Computed values

According to r2SCAN+rVV10, MgGa2H2F6 (space group C2/m) has an E_f of -2.38 eV per atom.
At the DFT (r2SCAN) level, Zn3MoN4 (space group Pmn21) shows an E_f of -0.36 eV per atom.
According to r2SCAN+rVV10, Zn2SnSe4 (space group I-42m) has an E_f of -0.64 eV per atom.
At the DFT (r2SCAN) level, Ba2Hg3Tl3 (space group R3m) shows an E_f of -0.43 eV per atom.
At the DFT (r2SCAN) level, Mo3Si4 (space group I-43d) shows an E_f of 0.08 eV per atom.
According to r2SCAN+rVV10, ordered Hg0.25Zn0.75Se (space group Pmn21) has an E_f of -0.67 eV per atom.
According to DFT (r2SCAN), V6SiC3 (space group P21/m) has an E_f of -0.55 eV per atom.
At the r2SCAN+U level, SrCu(AsO4)F (space group P212121) shows an E_f of -2.13 eV per atom.
At the DFT (r2SCAN) level, Sc8RuAg2 (space group C2/m) shows an E_f of -0.25 eV per atom.
According to DFT (r2SCAN), Mn3O5(OH) (space group Cm) has an E_f of -1.88 eV per atom.
According to DFT (r2SCAN), La3Si4 (space group Immm) has an E_f of -0.78 eV per atom.
At the DFT (r2SCAN) level, orthorhombic perovskite yttrium cobaltite shows an E_f of -2.61 eV per atom.
According to r2SCAN+U, NaCuO (space group I4/mmm) has an E_f of -1.16 eV per atom.
At the DFT (r2SCAN) level, ZrTa2N (space group P4/nmm) shows an E_f of -0.94 eV per atom.
Experiment gives Nb3Al (Pm-3n) a formation enthalpy of -77 kJ/mol (powder, 298 K, Knudsen effusion vapour pressure). According to DFT (r2SCAN), A15 triniobium aluminide has an E_f of -0.22 eV per atom.
At the DFT (r2SCAN) level, TcRh (space group P-6m2) shows an E_f of -0.13 eV per atom.
At the r2SCAN+rVV10 level, Sb2OSe2 (space group C2/m) shows an E_f of -0.67 eV per atom.
At the DFT (r2SCAN) level, La5Pt2O12 (space group C2/m) shows an E_f of -2.72 eV per atom.
According to DFT (r2SCAN), Ba2LaO3 (space group Immm) has an E_f of -2.87 eV per atom.
According to r2SCAN+rVV10, NaTlS3 (space group Cm) has an E_f of -0.51 eV per atom.
At the r2SCAN+U level, Mg2Mn3O8 (space group P63mc) shows an E_f of -2.25 eV per atom.
According to r2SCAN+rVV10, Zr4AsTe5 (space group P3m1) has an E_f of -1.09 eV per atom.
When Th3Si2 (P4/mbm) is measured, the formation enthalpy is -284.9 kJ/mol (tetragonal, 298 K). According to DFT (r2SCAN), Th3Si2 (space group P4/mbm) has an E_f of -0.68 eV per atom.
According to hybrid DFT (HSE06), Cu2MgSiTe4 (space group I-42m) has an E_f of -0.41 eV per atom.
At the hybrid DFT (HSE06) level, stannite Cu2ZnSiTe4 (space group I-42m) shows an E_f of -0.31 eV per atom.
According to DFT (r2SCAN), Ca3Ga2Si2 (space group Immm) has an E_f of -0.61 eV per atom.
At the r2SCAN+rVV10 level, P4Se5 (space group P21) shows an E_f of -0.06 eV per atom.
At the DFT (r2SCAN) level, Hf4SnC3 (space group P63/mmc) shows an E_f of -0.99 eV per atom.
At the DFT (r2SCAN) level, Mg2Al4Ge5O18 (space group Cccm) shows an E_f of -2.47 eV per atom.
Experiment gives V2C (phase not stated) a formation enthalpy of -147.5 kJ/mol (298 K). According to DFT (r2SCAN), V2C (space group P-3m1) has an E_f of -0.56 eV per atom.
According to r2SCAN+rVV10, LaAl (space group Cmcm) has an E_f of -0.47 eV per atom.
At the DFT (r2SCAN) level, Y3Ru (space group Pnma) shows an E_f of -0.29 eV per atom.